Compound & Symmetry & System & Method & Remark & Result & observed \\
\hline
AlGa2InSb4 & I-4 & under uniaxial strain of +2% in the [110] direction & DFT-PBEsol & - & volume per atom 30 Å³/atom & - \\
Co2B & I4/mcm & at 8 GPa & r2SCAN+SOC & - & density of states N(E) averaged over approximately E_F ± 0.2 eV 0.512 states/eV per atom; maximum local spin moment 1.365 μ_B; max. abs. orbital moment on a single atom 0.035 μ_B & Co2B (I4/mcm) at ambient pressure: ordered moment = 0.81 μB (single crystal, for Co, magnetometry) \\
Cd2MgTe3 & P-3m1 & - & WC & - & volume per atom 27 Å³/atom & - \\
AlInScN3 & P3m1 & under uniaxial strain of -1.5% in the [1-100] direction & DFT-PBEsol & without LO-TO splitting & highest-frequency Γ mode without LO–TO splitting 670 1/cm & - \\
Pb3S2Se & I4/mmm & under an applied pressure of 4 GPa & DFT-HSE06 & - & lattice constant a 4.181 angstrom; cell parameter along the c axis 17.72 angstrom; ρ 8.196 g/cm^3; mean nearest-neighbor separation 2.920 angstrom; shortest Se–neighbor distance in the first coordination shell 2.957 angstrom; maximum first-shell Se–neighbour separation r_max 3.007 angstrom & - \\
InCu2Pd & P4/mmm & - & DFT-r2SCAN & - & ρλ figure of merit for basal-plane transport 8.684 10⁻¹⁶ Ω m²; out-of-plane (c-axis) ρλ product 9.079 10⁻¹⁶ Ω m² & - \\
CoAl3 & Cmcm & on the lattice of AgAl3 & DFT-PBEsol & - & density of states N(E) averaged over approximately E_F ± 0.2 eV 0.562 states/eV per atom & - \\
Au2HgSiTe4 & I-42m & - & DFT-r2SCAN & - & volume per atom 31 Å³/atom & - \\
Ni3CuMo2Ti6 & I4mm & - & DFT-PBEsol & - & calculated electronic band gap 0.0 eV & - \\
KSrHf2O6 & P4/mmm & - & DFT-r2SCAN & - & volume per atom 14 Å³/atom & - \\
YLiS2 & P-3m1 & - & MS2 & - & average electron effective mass 0.61 m_0 & - \\
TiZrV2N4 & Cmmm & - & DFT-PBEsol & not the ground state; doubtful & elastic Debye temperature θ_D 805.9 K & - \\
SnC2N4 & Pn-3m & - & DFT-r2SCAN & - & lowest Γ-point phonon frequency excluding acoustic modes (imaginary reported as negative) -143.2 1/cm & - \\
FeSi-type RuGe & - & under uniaxial strain of -2% in the [001] direction & SOGGA & - & strain energy 3.381 meV per atom; σ_uniaxial (tensile > 0) -3.918 GPa & - \\
Bi2BaO6 & P-31m & - & TASK & - & calculated electronic band gap 2.5 eV & band gap = 1.93 eV (PbSb2O6 type) \\
NbAl2Mn3 & P4/mmm & - & rev-vdW-DF2+SOC & doubtful: the result may owe much to the strain of another method's geometry & magnetization M 0.9 μB per atom & - \\
B3N2P & Imm2 & - & DFT-PBEsol & - & lattice constant a 2.772 angstrom; lattice constant b 8.397 angstrom; cell parameter along the c axis 3.940 angstrom; ρ 3.310 g/cm^3; mean nearest-neighbor separation 1.640 angstrom; shortest P–neighbor distance in the first coordination shell 1.851 angstrom & - \\
TaWN2 & P3m1 & - & DFT-HSE06 & - & volume per atom 12 Å³/atom & - \\
B3N2Sb & P-4m2 & - & SCAN & - & density of states N(E) averaged over approximately E_F ± 0.4 eV 0.176 states/eV per atom & - \\
CaPtAl2 & R3m & on the lattice of BaPtAl2 & DFT-r2SCAN & - & ρλ figure of merit for basal-plane transport 14.76 10⁻¹⁶ Ω m²; out-of-plane (c-axis) ρλ product 14.31 10⁻¹⁶ Ω m² & - \\
Ga6NiCa & P4/mmm & using the CaAuGa6 cell parameters & DFT-r2SCAN & - & density of states N(E) averaged over approximately E_F ± 0.2 eV 0.354 states/eV per atom & - \\
SO3 & P21/c & +3% isotropic strain within the (010) plane & PBE0-1/3 & - & calculated smallest direct gap 9.328 eV & - \\
Hf2TiSiC4 & P3m1 & - & DFT-r2SCAN & - & lattice constant a 3.404 angstrom; cell parameter along the c axis 11.01 angstrom; ρ 7.228 g/cm^3; mean nearest-neighbor separation 2.022 angstrom & - \\
W3Ti2 & R-3m & under biaxial strain of +3% in the (0001) plane, other dimensions fixed & DFT-HSE06 & - & density of states N(E) averaged over approximately E_F ± 0.2 eV 0.864 states/eV per atom; strain energy 43.40 meV per atom; direction-averaged in-plane stress σ_ip (positive for tension) 13.62 GPa & - \\